First-principles data

According to DFT-PBEsol, LiBiHfTiO6 (F-43m, cubic) (remark: doubtful) has a hole mass (harmonic mean over directions) of 1.609 m_e. According to DFT-PBE, LiMnO2 (lithium manganese dioxide) (P2/c, monoclinic) (at a pressure of 6 GPa) has a hole mass (harmonic mean over directions) of 0.798 m_e and a largest spin moment on one atom of 3.403 μB. Experimentally, LiMnO2 (Pmmn) at ambient pressure has an ordered moment of 3.69 μB (for Mn, 11 K, neutron powder diffraction). According to DFT-PBE, W3NbGe2Si6 (C2/m, monoclinic) has a volume of 14.4 Å³/atom. At the SevenNet-0 (machine-learned potential) level, NaHNb2O6 (R3) shows a lowest optical phonon at the zone centre (negative if imaginary) of -1549 cm⁻¹. At the SevenNet-0 (machine-learned potential) level, RuNi3Si2 (P-3m1, trigonal) shows a volume of 11.7 Å³/atom. At the optB88-vdW level, L10 NiZn shows a calculated band gap of 0.00 eV. At the r2SCAN+D3(BJ)-ATM level, 2H-tungsten(IV) selenide (P6_3/mmc, hexagonal) shows a lowest optical phonon at the zone centre (negative if imaginary) of 20.38 cm⁻¹. At the DFT-PBE level, anti-CdI2-type dititanium monoxide (-4.5% (0001) biaxial strain, out-of-plane dimension fixed) shows a mean distance to the nearest neighbour of 2.101 Å, a shortest distance from O to its first shell of neighbours of 2.101 Å and a longest distance from O to its first shell of neighbours of 2.101 Å.